Calculated properties

formula & symmetry & system & method & remark & highest zone-center phonon [cm⁻¹] & lab value \\
\hline
PbCsO6I & P312, trigonal & at 5 GPa & r2SCAN meta-GGA & without LO-TO splitting & 697 & - \\
Ni2LaCaSi4 & Amm2, orthorhombic & +3% biaxial strain in the (100) plane, other dimensions held & DFT (PBEsol) & without LO-TO splitting & 363 & - \\
InPt2Ti & P4/mmm, tetragonal & - & DFT (PBEsol) & without LO-TO splitting & 270 & - \\
8H-zinc monosulfide & P6_3mc, hexagonal & +1.6% biaxial strain in the (11-20) plane, other dimensions held & DFT (PBEsol) & without LO-TO splitting & 326 & unstrained ZnS (F-43m): highest zone-centre phonon = 276.9 cm⁻¹ (inelastic neutron scattering at room temperature) \\
GaZn2Hf3 & P4/mmm, tetragonal & - & PET-OMat-S (machine-learned potential) & without LO-TO splitting & 189 & - \\
SnHf2S3Se3 & P3m1, trigonal & -1.5% biaxial strain in the (0001) plane & r2SCAN+D3(BJ) & without LO-TO splitting & 361 & - \\
In2CaTe4 & I4/m, tetragonal & - & HSE06 hybrid DFT & without LO-TO splitting & 194 & - \\
SrMg2Sn2 & I4/mmm & +1.2% uniaxial strain along [110] & MACE-MPA-0 (machine-learned potential) & without LO-TO splitting & 223 & - \\
hexagonal diamond elemental tin & - & -0.5% biaxial strain in the (0001) plane & GFN1-xTB (tight binding) & without LO-TO splitting & 226 & unstrained Sn (beta-Sn, body-centred tetragonal, I41/amd): highest zone-centre phonon = 125.1 cm⁻¹ (300 K, Raman scattering) \\
Nb2CSi & Imm2, orthorhombic & - & DFT (PBEsol) & without LO-TO splitting & 551 & - \\
Ra2Zn4AsP3 & Amm2 & - & PET-MAD-S 1.6 (machine-learned potential) & without LO-TO splitting & 281 & - \\
CuNb4 & Fmmm, orthorhombic & on the lattice of Nb4Au & PET-OMAD-S (machine-learned potential) & without LO-TO splitting & 192 & - \\
Mg6GeO8 & Fm-3m & - & rigid-ion Morse (force field) & without LO-TO splitting & 804 & - \\
vanadium disilicide (VSi2) & Fddd, orthorhombic & - & MACE-MPA-0 (machine-learned potential) & without LO-TO splitting & 422 & - \\
SnAu & P2_1/m, monoclinic & - & HSE06 hybrid DFT & without LO-TO splitting & 141 & - \\
rutile tin(IV) oxide & P4_2/mnm, tetragonal & +1.2% shear strain between [001] and [110] & r2SCAN meta-GGA & without LO-TO splitting & 764 & unstrained SnO2 (rutile, P42/mnm): highest zone-centre phonon = 776 cm⁻¹ (single crystal, B2g, Raman) \\
RhNbGe & F-43m, cubic & - & DFT (PBEsol) & without LO-TO splitting & 246 & - \\
NaKCs2OI2 & Immm, orthorhombic & +2.4% biaxial strain in the (001) plane, other dimensions held & r2SCAN meta-GGA & without LO-TO splitting & 280 & - \\
copper cyanide (CuCN) & R3m, rhombohedral & on the lattice of AgCN & r2SCAN+D3(BJ) & doubtful: it relaxed to a cell whose proportions differ from the given one's by over 8%; without LO-TO splitting & 2059 & - \\
Ga2In4Sb5As & P3m1, trigonal & - & r2SCAN meta-GGA & without LO-TO splitting & 240 & - \\
Sr2Ba2P2O & I4/mmm, tetragonal & +2% biaxial strain in the (001) plane & SevenNet-0+D3(BJ) (machine-learned potential) & without LO-TO splitting & 269 & - \\
ZnTiSc & P4/nmm, tetragonal & - & PET-OMAD-S (machine-learned potential) & without LO-TO splitting & 273 & - \\
B2 PdMn & - & +1% biaxial strain in the (110) plane & PET-OMat-S (machine-learned potential) & not the ground state; without LO-TO splitting & 196 & - \\
SnInLaY & F-43m, cubic & on the lattice of CaLaInSn & HSE06 hybrid DFT & without LO-TO splitting & 109 & - \\